formula; symmetry; system; theory; remark; result; measured
Fe3PtNi2; P4/mmm; on the lattice of Fe3PtPd2; LAK; -; "electronic DOS in a window of about ±0.2 eV centered on the Fermi energy 0.766 states/eV per atom; spin polarisation of the electronic states near the Fermi level -64.86 %; maximum atom-resolved spin moment 3.351 μB"; -
manganese phosphorus triselenide; -; ultrathin sheet; rSCAN; not the ground state; net magnetic moment μ 0.98 μB/atom; -
trigonal ordered Ga0.5Al0.5N; No. 156; -; DFT (PBE); doubtful: it includes the strain energy of another functional's geometry; formation energy per atom -0.84 eV atom⁻¹; -
hexagonal V2Ti3Ge3; No. 193; -1.6% [0001] uniaxial strain; r2SCAN meta-GGA; -; "length of lattice vector a 7.443 Å; lattice constant c 4.952 Å; theoretical density 6.479 g/cm³; ⟨dNN⟩ 2.546 Å; shortest V–neighbor distance in the first coordination shell 2.476 Å; longest V bond length in the first coordination shell 2.601 Å"; -
tetragonal AlScGa2O6; No. 123; -; DFT (PBEsol); -; volume 11.4 Å^3/atom; -
orthorhombic WNb; No. 65; -; PET-OMat-S (machine-learned potential); -; volume 17.1 Å^3/atom; -
trigonal PbSi5C6; No. 157; -; r2SCAN meta-GGA; -; volume 11.4 Å^3/atom; -
CaPbZr2O6; Amm2; -; HSE06@PBE; -; theoretical lowest direct band-gap energy E_dir 4.520 eV; -
tetragonal Ga4AsPN2; No. 111; -; PET-OMAD-S (machine-learned potential); -; bulk modulus 110 GPa; -
tetragonal SnZrMg2O6; No. 123; -; DFT (PBE); -; "theoretical density 4.382 g/cm³; ⟨dNN⟩ 2.192 Å; length of lattice vector a 5.734 Å; lattice constant c 4.087 Å; mean Mg-site bond distance (CN = 12) 2.875 Å"; -
orthorhombic Nb2RbO5; No. 65; under biaxial strain of -1.5% in the (001) plane; DFT (PBEsol); -; theoretical electronic band gap 0.00 eV; -
tetragonal scandium niobate; No. 115; -; TPSS; doubtful; average electron effective mass 0.60 m_e; -
trigonal ordered Si0.5Ge0.5; No. 156; under biaxial strain of +3% in the (11-20) plane; MACE-MPA-0 (machine-learned potential); -; "E_strained − E_unstrained 18.64 meV atom⁻¹; mean in-plane stress (negative in compression) 4.354 GPa"; -
tetragonal Co5NbTa2Ti2; No. 123; under biaxial strain of -1.5% in the (110) plane; DFT (PBEsol); -; "length of lattice vector a 2.828 Å; lattice constant c 16.42 Å; theoretical density 10.70 g/cm³; ⟨dNN⟩ 2.520 Å; shortest Co–neighbor distance in the first coordination shell 2.423 Å; out-of-plane strain ε⊥ for the (110) orientation 2.206 %"; -
cubic perovskite strontium titanate; -; -; CHGNet 0.3.0 (machine-learned potential); without LO-TO splitting; ω_max(Γ) 481 cm⁻¹; highest zone-centre phonon = 546 cm⁻¹ (cubic perovskite, earlier experimental reports)
orthorhombic Ti3NbO8; No. 25; -; DFT (PBEsol); doubtful; electronic DOS in a window of about ±0.4 eV centered on the Fermi energy 0.320 states/eV per atom; -